formula  space group  system  experimental value  theory  remark  result
ThFe2  Fd-3m, cubic  at p = 9 GPa  -  LDA (VWN)  -  magnetic moment 0.93 μB/atom
TiO2 (titanium dioxide)  P3221, trigonal  uniaxially strained by +1.6% along [1-100], zero transverse strain  unstrained TiO2 (anatase, I41/amd): smallest direct gap 3.5 eV  DFT-HSE06  -  theoretical smallest direct gap 5.032 eV
HfZrVTe6  P3m1, trigonal  uniaxially strained by +4.5% along [1-100], zero transverse strain  -  DFT-PBE  -  magnetic moment 0.15 μB/atom
ordered Si0.5Ge0.125Sn0.375  Cmm2, orthorhombic  -  -  DFT-r2SCAN  -  volume 25.5 Å³/atom
SnMgO2  P4mm, tetragonal  -  -  PBE+D3(BJ)  doubtful  hole mass (harmonic mean over directions) 1.643 m_e
LiC  Immm  -  -  DFT-PBE  -  theoretical band gap 3.31 eV
ZrF4 (zirconium tetrafluoride)  Ccce, orthorhombic  at p = 6 GPa  ZrF4 (P42/m) at ambient pressure: volume 12.04 Å³/atom (293 K, diffraction)  DFT (LDA)  -  volume 10.5 Å³/atom
Zn3InAlO6  R3m  +1% biaxial strain in the (0001) plane  -  DFT-r2SCAN  -  lattice constant a 3.285 Å; lattice constant c 41.02 Å; density 5.639 g/cm³; mean distance to the nearest neighbour 1.952 Å; shortest distance from O to its first shell of neighbours 1.865 Å; longest distance from O to its first shell of neighbours 2.191 Å
ordered Ta0.5Nb0.5VO5  Pm, monoclinic  under uniaxial strain of +1% in the [010] direction  -  DFT-PBE  -  volume 13.4 Å³/atom
BaCo2CN  Fmmm, orthorhombic  -1.5% isotropic strain within the (001) plane  -  DFT-PBE  -  density of states within about 0.2 eV of the Fermi level 0.545 states/eV per atom; energy relative to the unstrained cell 10.45 meV/atom; mean in-plane stress, positive in tension -6.601 GPa
Sr2TiMoO6  I4/m, tetragonal  -  -  PET-OMat-S (machine-learned potential)  -  volume 12.7 Å³/atom
TaMoB4  Pmmm, orthorhombic  -  -  DFT-PBEsol  -  density of states within about 0.2 eV of the Fermi level 0.388 states/eV per atom